Computed values

| Crystal | Symmetry | Case | Theory | Remark | Theoretical band-gap energy [eV] | measured |
|---|---|---|---|---|---|---|
| triclinic C₂₀H₁₆ | P1̄ | at 3 GPa | SCC-DFTB+LJ (tight binding) | - | 3.68 | - |
| CuAuBi2Te6 | Cm | +1.6% uniaxial strain along [001] | PBEsol | doubtful: the gap is so narrow that the bands may be crossed or inverted | 0.10 | - |
| tetragonal FeNiPt₆ | P4/mmm | (001) biaxial strain, ε = +4.5% | HLE17 | - | 0.00 | - |
| C2Cl4N3P | Cmcm | +0.5% biaxial strain in the (001) plane | M06-2X | - | 7.58 | - |
| Ta2MoSe2Te4 | P3m1 | - | r2SCAN+rVV10 | - | 0.00 | - |
| tetragonal AlCd₃Pt₄ | I4/mmm | - | HSEsol | - | 0.00 | - |
| beta-indium(II) selenide | P6₃/mmc | uniaxial strain ε = -1% along [0001] | GW (G0W0 from HSE06) | - | 1.46 | InSe (P63/mmc): band gap 1.34 eV (as the energy of the lowest free exciton, at 17 K, by optical absorption, on a single crystal) |
| trigonal C₂CrMo₂N₂Ti | P3̄m1 | - | PBEsol | - | 0.00 | - |
| monoclinic AgCd₂Cu₃S₄Si₂Te₄ | C2 | - | r²SCAN | - | 0.59 | - |
| monoclinic hafnium trisulphide | P2₁/m | uniaxial strain ε = +0.5% along [010] | PBEsol | - | 0.98 | unstrained HfS3 (ZrSe3 type, P21/m): optical gap 2.8 eV (optical absorption) |
| hexagonal titanium(IV) carbide | P6₃/mmc | at 6 GPa | r²SCAN | - | 0.00 | - |
| trigonal C₂Nb₃P₂Sc | P3m1 | uniaxial strain ε = +1% along [11̄00] | PBEsol | - | 0.00 | - |
| V8Au | I4/mmm | +2% uniaxial strain along [001] | PBEsol | - | 0.00 | - |
| Cu2SnTe3 | Cmc21 | +2% biaxial strain in the (001) plane | BEEF-vdW | - | 0.00 | - |
| cubic Laves phase HfW₂ | - | - | LDA | - | 0.00 | - |
| orthorhombic ordered Mg₀.₂₅Cd₀.₇₅O | Cmmm | Immm site ordering | r2SCAN0 | - | 2.41 | - |
| orthorhombic Al₃N₂P | Cmc2₁ | in the Ga₃N₂P lattice | evGW0@PBEsol | - | 3.92 | - |
| monoclinic dibromogermane | C2/c | - | evGW0@r2SCAN | - | 7.26 | - |
| monoclinic C₅NbZr₅ | C2/m | uniaxial strain ε = +0.75% along [001] | HSE06 | - | 0.00 | - |
| trigonal Cd₅HgS₅Te | P3m1 | at 4 GPa | HSE06 | - | 0.46 | - |
| CsInBiH | P3m1 | +2% biaxial strain in the (0001) plane | HSE06 | doubtful | 0.37 | - |
| tetragonal CdPb₄S₄Te | I4/m | - | sX-LDA | - | 0.99 | - |
| orthorhombic Al₃Fe₅ | Cmmm | +1.5% uniaxial deformation along [001], cell otherwise fixed | LDA | - | 0.00 | - |
| Hg3GeS2Se2 | Cmmm | - | LDA | - | 0.00 | - |